When InWOCl4 [No. 12] is calculated with DFT-LDA, the formation energy is -1.58 eV atom⁻¹.
When trinickel tetraselenide [No. 166] is calculated with r²SCAN+rVV10, the volume is 17.2 Å3/atom. As measured, Ni3Se4 (C2/m) has a volume of 16.79 Å³/atom (diffraction).
We ran DFT (PBEsol) on MgRb2Br2Cl2 [No. 139] and found that its formation energy is -1.92 eV atom⁻¹.
We ran AM05+U on Mg2GeSn3O6 [No. 8] and found that its computed direct band gap is 1.772 eV.
We ran MACE-MPA-0 (machine-learned potential) on InGaO3 [No. 160] (remark: doubtful: it relaxed to a cell whose proportions differ from the given one's by over 8%) and found that its elastic constant C11 is 128.9 GPa, its elastic constant C12 is 182.4 GPa, its elastic constant C13 is 77.89 GPa, its elastic constant C33 is 52.63 GPa and its elastic constant C44 is 16.39 GPa.
When PtCoMnNb [No. 47] is calculated with DFT (PBEsol), the volume is 13.2 Å3/atom.
When CdGeZn2O4 [P2/m] is calculated with DFT-LDA, the computed direct band gap is 1.671 eV.
We ran MACE-MPA-0 (machine-learned potential) on Cd3Hg2S3Se2 [No. 44] and found that its formation energy is -0.44 eV atom⁻¹.